Computed values

| Formula | Symmetry | Case | Method | Remark | Result | experiment |
|---|---|---|---|---|---|---|
| Ta3Nb4VC8 | Cm | - | DFT-PBEsol | - | mean density of states in a window of roughly ±0.4 eV centred on EF 0.735 states/eV per atom | - |
| SrZn3Cu2 | P6/mmm | - | DFT-PBEsol | - | mean density of states in a window of roughly ±0.4 eV centred on EF 0.477 states/eV per atom; maximum zone-centre vibrational frequency of the computational cell 220.4 1/cm; formation energy referenced to the P6/mmm phases of SrCu5 and SrZn5 -24.03 meV atom⁻¹ | - |
| C11b Cr2Al | - | Si_Al defect, 20% Si-doped | DFT-PBEsol | - | mean density of states in a window of roughly ±0.4 eV centred on EF 0.757 states/eV per atom | - |
| ordered Zr0.25Hf0.75N | C2/m | - | DFT-PBE | - | mean density of states in a window of roughly ±0.4 eV centred on EF 0.301 states/eV per atom | - |
| Ti2IrPdSi4 | Pm | Si_i⁰ defect, simulation box of 32 atoms | DFT-PBE | - | mean density of states in a window of roughly ±0.4 eV centred on EF 0.560 states/eV per atom | - |
| KBi2 | I4_1/amd | Zr_K defect, (001)-oriented, in-plane biaxial strain of +3.6%, 1 of 8 sites doped | DFT-PBEsol | - | mean density of states in a window of roughly ±0.4 eV centred on EF 0.502 states/eV per atom | - |
| Ta4Nb2AsPC4 | Cm | - | DFT-r2SCAN | - | mean density of states in a window of roughly ±0.4 eV centred on EF 0.473 states/eV per atom; formation energy referenced to the Pm phases of Ta2NbPC2 and Ta2NbAsC2 -0.637 meV atom⁻¹ | - |
| Zr2InC MAX phase | - | - | DFT-PBEsol | - | mean density of states in a window of roughly ±0.4 eV centred on EF 0.337 states/eV per atom | - |
| Zr2TaC2N | I4/mmm | Sn_Zr defect, 1 of 10 replaced | DFT-PBEsol | - | mean density of states in a window of roughly ±0.4 eV centred on EF 0.285 states/eV per atom | - |
| Cu5Ag3 | I4/mmm | - | WC | - | mean density of states in a window of roughly ±0.4 eV centred on EF 0.298 states/eV per atom; Hill shear modulus 49.92 GPa; polycrystalline Young's modulus (Hill) 134.4 GPa; maximum zone-centre vibrational frequency of the computational cell 259.1 1/cm; Poisson's ratio (Voigt–Reuss–Hill average) 0.346; polycrystalline longitudinal sound velocity 4.652 km/s | - |
| LiIn | Pm-3m | neutral In vacancy, 32-atom cell | SCAN | - | mean density of states in a window of roughly ±0.4 eV centred on EF 0.306 states/eV per atom | - |
| Ti3PtSi4 | Pm | Al_Si defect (site 2 of 4), 25% Al-doped | DFT-PBEsol | - | mean density of states in a window of roughly ±0.4 eV centred on EF 0.579 states/eV per atom | - |
| cubic Laves phase Be2Cu | - | Pd_Cu defect, 6.25% Pd-doped | BLYP | - | mean density of states in a window of roughly ±0.4 eV centred on EF 0.165 states/eV per atom | - |
| BaCu | P63/mmc | Pd substituting for Cu (site 2 of 2), 25% Pd | DFT-r2SCAN | doubtful: the average over energy may be far from the value at the Fermi level itself, and can even change the other way | mean density of states in a window of roughly ±0.4 eV centred on EF 0.728 states/eV per atom | - |
| TiMoSi4 | F222 | - | DFT-PBEsol | - | mean density of states in a window of roughly ±0.4 eV centred on EF 0.374 states/eV per atom | - |
| LuLaTe6 | - | free-standing 2D crystal | DFT-PBE | - | mean density of states in a window of roughly ±0.4 eV centred on EF 0.275 states/eV per atom | - |
| Pt2S2SeTe | P3m1 | P substituting for S (site 2 of 2), 1 in 8 | DFT-PBE | - | mean density of states in a window of roughly ±0.4 eV centred on EF 0.250 states/eV per atom | - |
| ordered Si0.5Ge0.25Sn0.25 | R3m | Sb_Sn defect, 1 of 7 replaced | DFT-PBEsol | doubtful | mean density of states in a window of roughly ±0.4 eV centred on EF 0.175 states/eV per atom | - |
| YB6 | Pm-3m | C substituting for B, 8.33% C | DFT-PBEsol | - | mean density of states in a window of roughly ±0.4 eV centred on EF 0.168 states/eV per atom | - |
| Cu2SeBr | R3m | Cl_Br defect, 25% Cl-doped | DFT-r2SCAN | - | mean density of states in a window of roughly ±0.4 eV centred on EF 0.536 states/eV per atom | - |
| Ru3Ni | P-6m2 | +1% biaxial strain in the (0001) plane | AM05 | - | mean density of states in a window of roughly ±0.4 eV centred on EF 1.096 states/eV per atom | - |
| HfNbCN | R3m | V_C⁰ defect, simulation box of 28 atoms | DFT-PBEsol | - | mean density of states in a window of roughly ±0.4 eV centred on EF 0.358 states/eV per atom | - |
| beta-Mn-type Mo3Al2C | - | - | DFT-PBE | - | mean density of states in a window of roughly ±0.4 eV centred on EF 0.659 states/eV per atom | - |
| NbTi3Si3Ge | Pm | Si_Ti⁰ defect (site 3 of 3), simulation box of 32 atoms | DFT-r2SCAN | - | mean density of states in a window of roughly ±0.4 eV centred on EF 0.488 states/eV per atom | - |
| ordered Si0.5Ge0.375Sn0.125 | P3m1 | V_Ge⁰ defect (site 2 of 3), simulation box of 32 atoms | vdW-DF-cx | - | mean density of states in a window of roughly ±0.4 eV centred on EF 0.147 states/eV per atom | - |
| ordered Sn0.25Si0.75 | P1 | - | DFT-PBEsol | - | mean density of states in a window of roughly ±0.4 eV centred on EF 0.137 states/eV per atom; ΔH_mix from the R-3 end members Si and Sn 87.52 meV atom⁻¹ | - |
| TiNbB2 | Amm2 | Zr_Nb defect, 1 of 7 replaced | DFT-r2SCAN | - | mean density of states in a window of roughly ±0.4 eV centred on EF 0.406 states/eV per atom | - |
| L10 AgAu | P4/mmm | - | PBE+D3(BJ) | - | mean density of states in a window of roughly ±0.4 eV centred on EF 0.264 states/eV per atom; direction-averaged ωp 8.450 eV; unscreened plasma energy in the basal plane 8.505 eV; free-carrier plasma energy in the c direction 8.339 eV; orientation-averaged ρλ product 9.259 10⁻¹⁶ Ω m²; basal-plane ρλ 8.954 10⁻¹⁶ Ω m² | Au0.5Ag0.5 (alloy, Fm-3m): plasma energy 9.02 eV (film, Drude term of a Drude plus two-critical-point model) |
| Si3CGe2 | P3m1 | neutral Ge-on-Si antisite (next to 4 Ge), 24-atom cell | GFN1-xTB (tight binding) | - | mean density of states in a window of roughly ±0.4 eV centred on EF 0.118 states/eV per atom | - |
| Ti3MoCN | C2 | - | PBE+rVV10L | - | mean density of states in a window of roughly ±0.4 eV centred on EF 0.548 states/eV per atom | - |
| LiMg | Amm2 | -1.5% biaxial strain in the (10-10) plane | PBE+D3(BJ) | - | mean density of states in a window of roughly ±0.4 eV centred on EF 0.452 states/eV per atom | - |
| Ni3Al5 | C2/m | V_Ni⁰ defect (site 1 of 2), simulation box of 32 atoms | DFT-PBE | - | mean density of states in a window of roughly ±0.4 eV centred on EF 0.420 states/eV per atom | - |